Crystal  Symmetry  System  Theory  Remark  Highest-frequency Γ mode without LO–TO splitting [cm⁻¹]  experimental value
TiTa3C2  P3m1  -  SevenNet-0 (machine-learned potential)  without LO-TO splitting  609  -
MgZn4S4Te  R3m  -  DFT (r2SCAN)  without LO-TO splitting  380  -
HfK$_2$PbTe$_4$  P2/m, no. 10  P = 0.5 GPa  PET-OMAD-S (machine-learned potential)  without LO-TO splitting  154  -
Zn2SeTe  R-3m  on the lattice of Sn2SeTe  DFT (PBEsol)  doubtful: a control may not isolate what it is meant to, or may not be quite as described; without LO-TO splitting  108  -
Ca$_2$O$_3$Sr  P-3m1, no. 164  -  DFT (PBEsol)  without LO-TO splitting  492  -
AuPd  P-6m2, no. 187  -  DFT (r2SCAN)  without LO-TO splitting  181  -
AlIn$_3$O$_6$  P-6m2, no. 187  -  DFT (r2SCAN)  without LO-TO splitting  763  -
A7 antimony  -  (10-10)-plane biaxial strain: +1.5%  DFT (PBEsol)  without LO-TO splitting  143  unstrained Sb (rhombohedral beta-phase (grey arsenic type), R-3m): highest zone-centre phonon 149.2 cm⁻¹ (Raman spectroscopy)
Mg4ZnS2Se3  Imm2  -1.5% biaxial strain in the (001) plane  DFT (r2SCAN)  without LO-TO splitting  374  -
PtTe  R-3m, no. 166  (0001)-plane biaxial strain: -1.6%  HSE06+D3(BJ)  without LO-TO splitting  202  PtTe (R-3m): highest zone-centre phonon 185.1 cm⁻¹ (film, Raman)
N$_2$TiVW$_2$  Imm2, no. 44  -  PET-OMAD-S (machine-learned potential)  without LO-TO splitting  675  -
AgBa$_2$P  R-3m, no. 166  -  PET-OMAD-S (machine-learned potential)  without LO-TO splitting  197  -
CdMgP$_4$Si$_2$  I-4, no. 82  (001)-plane biaxial strain: +1.2%  PET-MAD-S 1.6 (machine-learned potential)  without LO-TO splitting  464  -
CaIrPtSi$_2$  I-4m2, no. 119  -  MACE-MPA-0 (machine-learned potential)  without LO-TO splitting  378  -
Fe$_3$Ge$_2$Sn  P6/mmm, no. 191  -  hybrid DFT (HSE06)  without LO-TO splitting  296  -
Cl$_6$Li$_2$RbY  R-3, no. 148  shear strain of +3.6% between the [0001] and [1-100] directions  DFT (PBEsol)  without LO-TO splitting  323  -
Al$_3$PdTi$_2$  R-3m, no. 166  -  HSE12s  without LO-TO splitting  513  -
AlCNSi  P3m1, no. 156  (0001)-plane biaxial strain: -1.2%  DFT (PBEsol)  without LO-TO splitting  818  -
Ag$_2$CdSc  P4mm, no. 99  -  SevenNet-0 (machine-learned potential)  doubtful: it relaxed to a cell whose proportions differ from the given one's by over 8%; without LO-TO splitting  183  -
RbPbSbCl6  P312  at 1.5 GPa  DFT (PBEsol)  without LO-TO splitting  251  -
CaCl$_4$Ge  C2/m, no. 12  -  rVV10  without LO-TO splitting  256  -
AsGaHRb  P3m1, no. 156  -  optPBE-vdW  without LO-TO splitting  1511  -
Ba$_2$Mg$_3$Zn  R-3m, no. 166  -  DFT (PBEsol)  without LO-TO splitting  231  -
In$_2$S$_3$Y  P-3m1, no. 164  -  hybrid DFT (HSE06)  without LO-TO splitting  261  -
Hf$_2$MnW$_3$  R-3m, no. 166  -  DFT (PBEsol)  without LO-TO splitting  306  -
GeNiPd  P4/nmm, no. 129  (110)-plane biaxial strain: +1.5%  hybrid DFT (HSE06)  without LO-TO splitting  301  -
SO2  P21  at 1.5 GPa  rVV10  without LO-TO splitting  1216  SO2 (Aea2) at ambient pressure: highest zone-centre phonon 1322 cm⁻¹ (infrared absorption)
Nb2RuMo4  R3m  -  SevenNet-l3i5 (machine-learned potential)  without LO-TO splitting  221  -
Ba$_2$BeN$_2$  I4/mmm, no. 139  -  DFT (LDA)  without LO-TO splitting  1216  -
Al$_2$B$_2$N$_5$Sc  Imm2, no. 44  -  DFT (r2SCAN)  without LO-TO splitting  944  -
As$_2$LuTa  P6$_3$/mmc, no. 194  -  SevenNet-0 (machine-learned potential)  without LO-TO splitting  228  -
AlBeInSe$_4$  I-4, no. 82  -  DFT (r2SCAN)  without LO-TO splitting  487  -